Within DFT-PBEsol, CdHg2Te3 (C2) (+0.75% uniaxial strain along [100]) is found to have a mean electron mass of 0.38 electron masses.

Within rev-vdW-DF2, BN (Fmm2, #42) (+1.5% biaxial strain in the (010) plane) is found to have a volume of 9.2 Å³ per atom. Measurements on unstrained BN (F-43m) find a volume of 5.91 Å³/atom (diffraction).

Sc2CuSiN4 (P-6m2) was studied in SevenNet-l3i5 (machine-learned potential) (remark: without LO-TO splitting), where its top optical phonon equals 569 cm⁻¹.

Within PBE+D3(BJ), Bi3SbSe3Te3 (R3m, #160) is found to have a volume of 30.2 Å³ per atom.

Within DFT-PBE, cubic BaSnO3 is found to have an energy of formation of -2.17 eV per atom.

VTaSe4 (Cmmm, #65) (+1.5% uniaxial strain along [001], other dimensions held) was studied in CHGNet 0.3.0 (machine-learned potential), where its energy relative to the unstrained cell equals 0.954 meV/atom and its uniaxial stress, positive in tension equals 0.985 GPa.

Within PET-OMat-S (machine-learned potential), LaHg2 (P6/mmm, #191) (-2% biaxial strain in the (0001) plane) is found to have an energy relative to the unstrained cell of 5.909 meV/atom and a mean in-plane stress, positive in tension of -1.740 GPa.

ε-InSe (+1% biaxial strain in the (0001) plane) was studied in PBE+D3(BJ) (remark: without LO-TO splitting), where its top optical phonon equals 221 cm⁻¹. Experiment gives unstrained InSe (P-6m2) a highest zone-centre phonon of 226 cm⁻¹ (Raman scattering).

Within MACE-MPA-0 (machine-learned potential), KScZr2O6 (P4/mmm, #123) is found to have a volume of 14.1 Å³ per atom.

SnGe2SiO8 (C2/m, #12) was studied in DFT-PBEsol, where its volume equals 9.6 Å³ per atom.

Within DFT (LDA), Ba2ZrSnO6 (Fm-3m, #225) is found to have a volume of 13.9 Å³ per atom.

Within DFT-r2SCAN, NbP (I41md) is found to have a volume of 16.1 Å³ per atom.

Mn3ZnC (Pm-3m, #221) was studied in LAK, where its density of states within about 0.2 eV of the Fermi level equals 0.453 states/eV per atom, its spin polarisation near the Fermi level equals 3.33 % and its largest spin moment on one atom equals 3.225 μB. When it is measured, the ordered moment is 1.3 μB (powder, for Mn, 295 K, neutron diffraction).

Within DFT-r2SCAN, WO3 (Cmcm, #63) (+1.5% shear strain between [001] and [100]) is found to have a mean electron mass of 0.38 electron masses. Experiment gives unstrained WO3 (P21/c) an electron mass of 0.9 m_e (298 K, approximate value).

NiPd (P-3m1, #164) (-1% uniaxial strain along [11-20]) was studied in DFT-PBE, where its volume equals 13.3 Å³ per atom.

ScPb2NbO6 (Amm2) (-1.5% biaxial strain in the (001) plane) was studied in HSEsol, where its computed smallest direct gap equals 3.799 eV. As measured, unstrained ScPb2NbO6 (alloy, Pm-3m) has a band gap of 3.2 eV (optical absorption edge).

Within LDA+U, WNb2VO8 (Pm) is found to have a net moment of 0.15 μB per atom.

Within WC, L21 VCo2Sn is found to have a density of states within about 0.2 eV of the Fermi level of 0.972 states/eV per atom, a mean Fermi velocity of 1.610 10⁵ m/s, a spin polarisation near the Fermi level of 79.00 % and a largest spin moment on one atom of 1.063 μB.

Within WC, willemite-II Si3N4 (I-43d, #220) (at 4 GPa) is found to have a lowest optical phonon at the zone centre (negative if imaginary) of 268.4 cm⁻¹.

NaSr2LaTi4O12 (P-42m) (+1.6% biaxial strain in the (001) plane) was studied in revPBE+U, where its energy relative to the unstrained cell equals 5.303 meV/atom and its mean in-plane stress, positive in tension equals 4.224 GPa.

Within r2SCAN+D3(BJ), ZnGa2S4 (R3m, #160) (remark: doubtful: the gap is so narrow that the bands may be crossed or inverted) is found to have a computed band gap of 0.02 eV.

Sn3Bi2 (Pn-3m, #224) was studied in r2SCAN+rVV10 (remark: doubtful: the k-mesh, or the interpolation on it, may be too coarse), where its density of states within about 0.2 eV of the Fermi level equals 0.288 states/eV per atom.

Within DFT-PBEsol, Ag2TaNbO6 (R3, #146) (+2.4% biaxial strain in the (11-20) plane) is found to have an energy relative to the unstrained cell of 8.960 meV/atom and a mean in-plane stress, positive in tension of 4.920 GPa.

Within vdW-DF-cx, MoVC2 (Pmma, #51) (remark: doubtful: it includes the strain energy of another functional's geometry) is found to have an energy of formation of -0.19 eV per atom.

Within DFT-r2SCAN, YScAlN3 (P3m1, #156) (on the lattice of YScGaN3) is found to have a bulk modulus of 179 GPa.

TiNbVN3 (P3m1, #156) (-1.6% biaxial strain in the (11-20) plane) was studied in CHGNet 0.3.0 (machine-learned potential), where its energy relative to the unstrained cell equals 5.714 meV/atom and its mean in-plane stress, positive in tension equals -5.579 GPa.

HfMoN2 (P-3m1) (-0.8% biaxial strain in the (11-20) plane) was studied in DFT-r2SCAN, where its density of states within about 0.2 eV of the Fermi level equals 0.287 states/eV per atom, its mean Fermi velocity equals 3.930 10⁵ m/s, its energy relative to the unstrained cell equals 2.794 meV/atom and its mean in-plane stress, positive in tension equals -5.448 GPa.

ordered Si0.5Ge0.5 (P6_3/mmc, #194) was studied in optB88-vdW, where its density of states at the Fermi level equals 0.383 states/eV per atom, its mean Fermi velocity equals 11.19 10⁵ m/s, its shear modulus (Hill average) equals 22.64 GPa and its Young's modulus (Hill average) equals 60.28 GPa.

Within DFT-PBE, Zn4AlVO8 (P2/m, #10) (+0.8% uniaxial strain along [001]) is found to have a lattice constant a of 5.236 Å, a lattice constant b of 2.975 Å, a lattice constant c of 9.502 Å, a density of 5.258 g/cm³, a mean distance to the nearest neighbour of 1.907 Å and a shortest distance from Al to its first shell of neighbours of 1.927 Å.

TaVWC2 (R3m, #160) (on the lattice of HfVWC2) was studied in DFT (LDA), where its computed band gap equals 0.00 eV.

Li2GeO3 (Cmc2_1, #36) was studied in DFT-r2SCAN, where its computed band gap equals 4.39 eV. As measured, Li2GeO3 (Cmc21) has an optical gap of 6.0 eV.

Within LAK, In4N3As (Amm2, #38) (-1% biaxial strain in the (010) plane) is found to have a density of states within about 0.2 eV of the Fermi level of 0.111 states/eV per atom.